{"compound": "La-Y compound LaY", "space_group": "P3m1", "system": "substitutional K impurity at the La site (site 1 of 2), 12.5% K", "method": "DFT-r2SCAN", "lattice parameter along the a axis [Å]": 3.713, "c-axis length [Å]": 12.03, "average of the 12 shortest interatomic distances from the doping site [Å]": 3.770, "per-atom volume change ΔV/V_0 [%]": 2.083}
{"compound": "Pt-Pd compound PtPd₂", "space_group": "P-3m1", "system": "substitutional Ni impurity at the Pd site (next to 12 Pd), 1 in 16", "method": "DFT-PBE", "substitution energy E_sub [eV]": 0.15}
{"compound": "ordered Al₀.₇₅In₀.₂₅Sb", "space_group": "P-43m", "method": "DFT-PBEsol", "remark": "doubtful", "total (electronic + ionic) dielectric constant": 14.9}
{"compound": "MgSe₂O₅", "space_group": "Pbcn", "system": "substitutional In impurity at the Se site, 1 in 8", "method": "DFT-PBEsol", "total magnetization of the cell [μB]": 0.999, "maximum spin magnetic moment on a single atom [μB]": 0.225}
{"compound": "antifluorite Mg₂Si", "experiment": "volume 21.34 Å³/atom (diffraction)", "method": "DFT-PBEsol", "mean atomic volume [Å³/atom]": 21.1}
{"compound": "sodium vanadium bismuth oxide Na₂VBiO₆", "space_group": "R3", "method": "DFT-PBEsol", "conduction-band effective mass [m0]": 0.55}
{"compound": "lithium copper sulfide LiCuS", "space_group": "P4₂/mmc", "system": "(101) face, 12.7 Å film", "method": "DFT-r2SCAN", "E_vac − E_VBM [eV]": 3.60}
{"compound": "indium gallium aluminum phosphide In₃GaAl₂P₆", "space_group": "P-4m2", "system": "neutral Al self-interstitial, 24-atom cell, from the pure elements", "method": "BLYP", "remark": "doubtful: it includes the strain energy of another functional's geometry", "formation energy [eV]": 3.56}
{"compound": "molybdenum indium telluride Mo₃InTe₃", "space_group": "P6₃/m", "system": "(0001) face, 6.8 Å film", "method": "DFT-PBEsol", "nearest-neighbor distance averaged over all atoms [Å]": 2.748, "film thickness measured between the outermost atomic centers [Å]": 4.720, "smallest interatomic separation [Å]": 2.446}
{"compound": "Ni-Ag-In compound NiAgIn₃", "space_group": "P3m1", "system": "(11-20) face, 7.0 Å film", "method": "DFT-PBE", "surface formation energy [J/m²]": 0.59}
{"compound": "Ti-Mo compound TiMo", "space_group": "Cmmm", "system": "(010) face, 7.0 Å film", "method": "r²SCAN+SOC", "surface formation energy [J/m²]": 2.36}
{"compound": "3C-SiC(110) surface", "space_group": "F-43m", "system": "10.8 Å film, hydrogen-capped", "method": "DFT-PBE", "remark": "doubtful: it includes the strain energy of another functional's geometry", "surface energy referenced to the bulk and molecular H₂ [J/m²]": -0.073}
{"compound": "rubidium zinc arsenide RbZn₄As₃", "space_group": "P4/mmm", "system": "neutral Rb-site vacancy, 32-atom cell, from the pure elements", "method": "DFT-r2SCAN", "formation energy [eV]": 2.30}
{"compound": "MoSeS", "system": "free-standing 2D crystal", "method": "rSCAN", "remark": "doubtful: it includes the strain energy of another functional's geometry", "ΔE_mix vs. isostructural 2D MoS₂ and 2D MoSe₂ [meV per atom]": -1.796}
{"compound": "InGa2AsP2", "space_group": "P4mm", "method": "DFT-PBEsol", "remark": "doubtful: it includes the strain energy of another functional's geometry", "alloy formation enthalpy from the P4mm parent compounds In₃AsP₂ and Ga₃AsP₂ [meV per atom]": 23.08}
{"compound": "Ge₂NPO(010) surface", "space_group": "Cc", "system": "6.2 Å film", "method": "HSE06@PBE", "calculated energy band gap [eV]": 2.24}
{"compound": "titanium molybdenum silicide TiMoSi₂", "space_group": "P2₁/m", "system": "(010) face, 9.9 Å film", "method": "vdW-DF-cx", "work function [eV]": 4.63}
{"compound": "theta-Al₂O₃", "system": "substitutional F impurity at the O site (site 2 of 3), 8.33% F", "experiment": "undoped Al2O3 (θ, C2/m): band gap 7.4 eV", "method": "DFT-PBE", "calculated largest spacing between adjacent energy levels near the Fermi level [eV]": 3.023, "calculated energy of the lowest unoccupied state relative to the highest occupied state [eV]": 0.016}
{"compound": "ordered AlP₀.₆As₀.₄", "space_group": "Imm2", "method": "PBE+D3(BJ)", "calculated energy band gap [eV]": 1.44}
{"compound": "In₅AlAs₄P₂", "space_group": "Pmm2", "system": "substitutional Sn impurity at the In site (site 2 of 3), 1 in 10", "method": "r²SCAN+rVV10", "remark": "doubtful: it includes the strain energy of another functional's geometry", "substitution energy E_sub [eV]": 1.18}
{"compound": "Ir-Rh-Al compound IrRh₂Al₃", "space_group": "C2/m", "system": "substitutional Cd impurity at the Al site (next to 2 Ir and 6 Rh), 1 in 12", "method": "DFT-PBE", "remark": "doubtful", "density of states N(E) averaged over approximately E_F ± 0.4 eV [states/eV per atom]": 0.226}
{"compound": "Pt-Bi compound PtBi₂", "space_group": "I4/mmm", "system": "(100) face, 10.2 Å film", "method": "DFT-PBE", "density of states N(E) averaged over approximately E_F ± 0.2 eV [states/eV per atom]": 0.280}
{"compound": "ZrSiC₂", "space_group": "Pmc2₁", "method": "PET-MAD-S 1.6 (machine-learned potential)", "mean atomic volume [Å³/atom]": 13.1}
{"compound": "strontium tin ruthenium oxide Sr₂SnRuO₆", "space_group": "I4/m", "method": "SevenNet-0 (machine-learned potential)", "remark": "not the ground state", "mean atomic volume [Å³/atom]": 13.3}